When the scandium aluminum silicide Sc3AlSi2 in Cmcm is calculated with r²SCAN, the average volume per atom is 19 A^3/atom. We ran r²SCAN on the (031) surface of CaAu2 intermetallic in Imma and found that its WF is 3.2 eV. When Tl3CO3F in P63/m is calculated with HSE06, the calculated minimum vertical gap between the valence and conduction bands is 4.00 eV and the calculated band gap with SOC is 3.43 eV. We ran HSE06 on ZrSi2O6 in C2/c and found that its calculated minimum vertical gap between the valence and conduction bands is 6.96 eV, its theoretical density is 3.49 g cm⁻³ and its E_compound − E_competing phases is 48 meV atom⁻¹. We ran r2SCAN+rVV10 on an InGeO3(0001) slab in P-31m (remark: about 0.5 eV more on a face of like energy) and found that its semilocal electron affinity χ = E_vac − E_C is 4.50 eV and its ionisation energy I at the semilocal level is 6.46 eV. When the (010) surface of Fe4GaAl3 in Pmmm is calculated with r²SCAN, the surface formation energy is 1.8 J/m². When the thallium bismuth oxide TlBiO3 in R-3 is calculated with r²SCAN, the average volume per atom is 19 A^3/atom. When a neutral selenium vacancy in PrKSiSe4 in P21 is calculated with r²SCAN (remark: 4f moments left out), the change in net magnetic moment per vacancy is 0.00 Bohr magnetons. When a CdAg2SiTe3Se(221) slab in Cm is calculated with HSE06, as a correction to r2SCAN+rVV10 (remark: a learned potential puts a cut that couldn't be used 0.08 J/m² lower), the ionisation potential at the HSE06 level is 5.49 eV and the electron affinity (EA) from the HSE06 hybrid functional is 4.24 eV. We ran r²SCAN on the titanium manganese germanide Ti2Mn3Ge in P63/mmc and found that its elongation of the crystal's equilibrium form is 1.1, its flatness of the Wulff polyhedron is 1, its proportion of the equilibrium particle surface occupied by the dominant facet type is 45 %, its area-averaged γ of the equilibrium crystal shape (ECS) is 1.79 J/m², its formation energy E_f of 5 nm NPs is -0.096 eV per atom and its sphericity Ψ of the equilibrium particle shape is 0.97. We ran r²SCAN on the lanthanum rhodium germanide LaRhGe in P21/c and found that its average volume per atom is 22 A^3/atom. When the (110) surface of CrNiRh2 intermetallic in P4/mmm is calculated with r²SCAN, the surface formation energy is 2.4 J/m². We ran r²SCAN on 2H-WS2 in P63/mmc (no spin) and found that its average volume per atom is 19 A^3/atom. As measured, WS2 (P63/mmc) has a volume of 17.68 Å³/atom (diffraction). When the sodium tantalum nitride NaTaN2 in R-3m is calculated with HSE06, the calculated minimum vertical gap between the valence and conduction bands is 2.92 eV. We ran r2SCAN+rVV10 on FeSe in I4/mmm and found that its theoretical density is 4.51 g cm⁻³ and its cohesive energy per atom is 4.15 eV per atom. In the lab, FeSe (P4/nmm) shows a density of 6.7 g/cm³ (300 K) and a cohesive energy of 707 kJ/mol (heats of formation). We ran r²SCAN on the palladium tin selenide PdSnSe2 in Pmn21 and found that its magnetic moment is 0.0 μB/atom.